compound; space group; system; method; result; observed
Mo4STe7; Pm; -; rev-vdW-DF2; "lattice constant a 6.031 Å; lattice constant b 3.486 Å; lattice constant c 13.98 Å; density 7.396 g/cm³; mean distance to the nearest neighbour 2.651 Å; β of the conventional cell 90.09 °"; -
Mo2S5Se3Ta2; Pm; (001)-plane biaxial strain: +0.5%; PBE+D3(BJ); "lattice constant a 5.701 Å; lattice constant b 3.294 Å; lattice constant c 12.23 Å; density 6.876 g/cm³; mean distance to the nearest neighbour 2.458 Å; shortest distance from Mo to its first shell of neighbours 2.418 Å"; -
BiSSbTe2; -; 2D sheet; GGA-PBE; "lattice constant a 4.251 Å; mean distance to the nearest neighbour 2.951 Å; height between the outermost atoms 7.230 Å"; -
Pb4S2SnTe3; C2/m; (001)-plane biaxial strain: +0.5%; GGA-PBEsol; "lattice constant a 13.90 Å; lattice constant b 6.267 Å; lattice constant c 9.763 Å; density 7.699 g/cm³; mean distance to the nearest neighbour 2.987 Å; shortest distance from Te to its first shell of neighbours 3.121 Å"; -
AsBrCuMg; P4/mmm; -; GGA-PBE; "lattice constant a 3.906 Å; lattice constant c 5.278 Å; density 5.004 g/cm³; mean distance to the nearest neighbour 2.639 Å"; -
ordered Ge0.25Si0.75; P21/m; under 1.5 GPa pressure; GGA-PBE; "lattice constant a 6.397 Å; lattice constant b 3.873 Å; lattice constant c 6.705 Å; density 3.137 g/cm³; mean distance to the nearest neighbour 2.366 Å; shortest distance from Ge to its first shell of neighbours 2.386 Å"; -
CdHg2S4Zn; Amm2; (100)-plane biaxial strain: +4.5%; GGA-PBEsol; "lattice constant a 3.881 Å; lattice constant b 8.495 Å; lattice constant c 12.01 Å; density 5.930 g/cm³; mean distance to the nearest neighbour 2.475 Å; shortest distance from S to its first shell of neighbours 2.400 Å"; -
ErNi3P2; P6/mmm; -; GGA-PBE; "lattice constant a 5.170 Å; lattice constant c 3.498 Å"; -
TiTaWN3; Pm; -; r²SCAN; "lattice constant a 5.746 Å; lattice constant b 2.892 Å; lattice constant c 7.546 Å; density 12.32 g/cm³; mean distance to the nearest neighbour 2.162 Å; β of the conventional cell 102.1 °"; -
BaCuO5RuY; P4mm; -; GGA-PBEsol; "lattice constant a 3.901 Å; lattice constant c 7.452 Å; density 6.896 g/cm³; mean distance to the nearest neighbour 2.092 Å; shortest distance from Y to its first shell of neighbours 2.339 Å; longest distance from Y to its first shell of neighbours 2.473 Å"; -
LaNb2O8Y; C2; -; GGA-PBEsol; "lattice constant a 7.118 Å; lattice constant b 11.16 Å; lattice constant c 5.111 Å; density 5.840 g/cm³; mean distance to the nearest neighbour 1.964 Å; β of the conventional cell 130.7 °"; -
TaVO5; I4mm; -; GGA-PBEsol; "lattice constant a 5.078 Å; lattice constant c 9.137 Å; density 4.396 g/cm³; mean distance to the nearest neighbour 1.795 Å; shortest distance from Ta to its first shell of neighbours 1.870 Å; longest distance from Ta to its first shell of neighbours 1.917 Å"; -
Ca3CrFeO6; R-3c; -; PBE+U; "lattice constant a 9.278 Å; lattice constant c 10.66 Å"; -
CdZnSn2O6; R3; +2.25% uniaxial strain along [0001]; GGA-PBEsol; "lattice constant a 5.373 Å; lattice constant c 14.70 Å; density 6.930 g/cm³; mean distance to the nearest neighbour 2.064 Å; shortest distance from Zn to its first shell of neighbours 2.055 Å; longest distance from Zn to its first shell of neighbours 2.316 Å"; -
cubic perovskite O3PbTi; -; under 2.5 GPa pressure; GGA-PBEsol; "lattice constant a 3.902 Å; density 8.473 g/cm³; mean distance to the nearest neighbour 2.112 Å; shortest distance from Pb to its first shell of neighbours 2.759 Å; longest distance from Pb to its first shell of neighbours 2.759 Å; change in volume -1.252 %"; "O3PbTi (P4mm) at ambient pressure: density = 7.9 g/cm³ (single crystal); O3PbTi (cubic perovskite, Pm-3m) at ambient pressure: a = 3.961 Å"
NiAs-type FeO; -; -; GGA-PBE; "lattice constant a 2.850 Å; lattice constant c 5.477 Å; density 6.193 g/cm³; mean distance to the nearest neighbour 2.141 Å"; FeO (cubic, Fm-3m): density = 5700 kg/m³ (298 K)
CrNbO6Sb; P321; -; PBE+U; "lattice constant a 8.951 Å; lattice constant c 4.827 Å"; -
Ba2O9SrTi3; Cmm2; (010)-plane biaxial strain: -2.4%; GGA-PBEsol; "lattice constant a 5.444 Å; lattice constant b 16.95 Å; lattice constant c 3.902 Å; density 5.994 g/cm³; mean distance to the nearest neighbour 2.102 Å; shortest distance from O to its first shell of neighbours 1.932 Å"; -
CdIn4O8Zn; F-43m; -; GGA-PBE; "lattice constant a 9.201 Å; density 6.525 g/cm³; mean distance to the nearest neighbour 2.158 Å"; -
Ni; -; magnetic ordering: ferromagnetic; DFT-LDA; "lattice constant a 3.423 Å; density 9.716 g/cm³; mean distance to the nearest neighbour 2.421 Å"; "Ni (Fm-3m): density = 8906 kg/m³ (293 K); Ni (cubic, Fm-3m): a = 3.524 Å"
inverse spinel Ga2MgO4; Imma; uniaxial strain ε = -1.6% along [010]; r²SCAN; "lattice constant a 5.820 Å; lattice constant b 5.804 Å; lattice constant c 8.304 Å; density 5.393 g/cm³; mean distance to the nearest neighbour 1.903 Å; shortest distance from Ga to its first shell of neighbours 1.847 Å"; unstrained Ga2MgO4 (spinel, Fd-3m): density = 5.317 g/cm³ (single crystal, X-ray density)
Cu6IrRh; P-6m2; (0001)-plane biaxial strain: +2.4%; GGA-PBEsol; "lattice constant a 5.290 Å; lattice constant c 4.104 Å; density 11.29 g/cm³; mean distance to the nearest neighbour 2.552 Å; shortest distance from Cu to its first shell of neighbours 2.546 Å; longest distance from Cu to its first shell of neighbours 2.690 Å"; -
ordered GeS0.5Se0.5; -; 2D sheet; GGA-PBEsol; "lattice constant a 3.845 Å; lattice constant b 4.063 Å; mean distance to the nearest neighbour 2.439 Å; height between the outermost atoms 2.486 Å"; -
SnGe3O8; Cmmm; +2.4% uniaxial strain along [010]; GGA-PBEsol; "lattice constant a 6.369 Å; lattice constant b 6.583 Å; lattice constant c 5.909 Å; density 6.228 g/cm³; mean distance to the nearest neighbour 1.912 Å; shortest distance from Ge to its first shell of neighbours 1.878 Å"; -
CdMgO3Zn; P3m1; (11-20)-plane biaxial strain: -2%; GGA-PBEsol; "lattice constant a 3.068 Å; lattice constant c 7.550 Å; density 6.622 g/cm³; mean distance to the nearest neighbour 2.122 Å; shortest distance from O to its first shell of neighbours 2.079 Å; longest distance from O to its first shell of neighbours 2.321 Å"; -
AlGaIn6N8; P3m1; -; GGA-PBEsol; "lattice constant a 6.866 Å; lattice constant c 5.568 Å; density 6.556 g/cm³; mean distance to the nearest neighbour 2.006 Å; shortest distance from In to its first shell of neighbours 2.127 Å; longest distance from In to its first shell of neighbours 2.173 Å"; -
stannite CdCu2GeSe4; -; (110)-plane biaxial strain: -1.5%; r²SCAN; "lattice constant a 5.771 Å; lattice constant c 10.92 Å; density 5.738 g/cm³; mean distance to the nearest neighbour 2.424 Å; shortest distance from Se to its first shell of neighbours 2.390 Å; longest distance from Se to its first shell of neighbours 2.661 Å"; "unstrained CdCu2GeSe4 (I-42m): a = 5.747, c = 11.051 Å (powder X-ray diffraction); unstrained CdCu2GeSe4 (stannite, I-42m): density = 5.707 g/cm³ (300 K, X-ray)"
C3Ge4Sn; P3m1; -; GGA-PBE; "lattice constant a 3.514 Å; lattice constant c 12.12 Å; density 5.704 g/cm³; mean distance to the nearest neighbour 1.997 Å; shortest distance from Sn to its first shell of neighbours 2.184 Å; longest distance from Sn to its first shell of neighbours 2.184 Å"; -
AlB3P4; P-43m; +3% uniaxial strain along [111]; DFT-LDA; "lattice constant a 4.786 Å; density 2.780 g/cm³; mean distance to the nearest neighbour 2.039 Å; shortest distance from Al to its first shell of neighbours 2.222 Å; longest distance from Al to its first shell of neighbours 2.244 Å; mean transverse strain -0.466 %"; -
ordered Cd0.5Zn0.5O; R3m; -; GGA-PBE; "lattice constant a 3.417 Å; lattice constant c 17.17 Å; density 6.019 g/cm³; mean distance to the nearest neighbour 2.043 Å; shortest distance from Zn to its first shell of neighbours 1.962 Å; longest distance from Zn to its first shell of neighbours 2.063 Å"; -
CdHgSeTe; Pmm2; (010)-plane biaxial strain: -1.5%; r²SCAN; "lattice constant a 4.446 Å; lattice constant b 4.584 Å; lattice constant c 6.236 Å; density 6.789 g/cm³; mean distance to the nearest neighbour 2.714 Å; shortest distance from Cd to its first shell of neighbours 2.675 Å"; -
ordered Sc0.5Al0.5N; R-3m; (10-10)-plane biaxial strain: +3.6%; GGA-PBE; "lattice constant a 3.037 Å; lattice constant c 30.86 Å; density 3.941 g/cm³; mean distance to the nearest neighbour 2.107 Å; shortest distance from Al to its first shell of neighbours 2.044 Å; longest distance from Al to its first shell of neighbours 2.200 Å"; -